DFT results

ruthenium diboride in Pmmn, #59 by r2SCAN → shear modulus 181 GPa, Young's modulus 451 GPa; vs experiment: Young's modulus = 366 GPa (polycrystal, nanoindentation)
ScW$_3$Re$_2$B$_4$ in Pmmm, #47 by r2SCAN → shear modulus 188 GPa, Young's modulus 471 GPa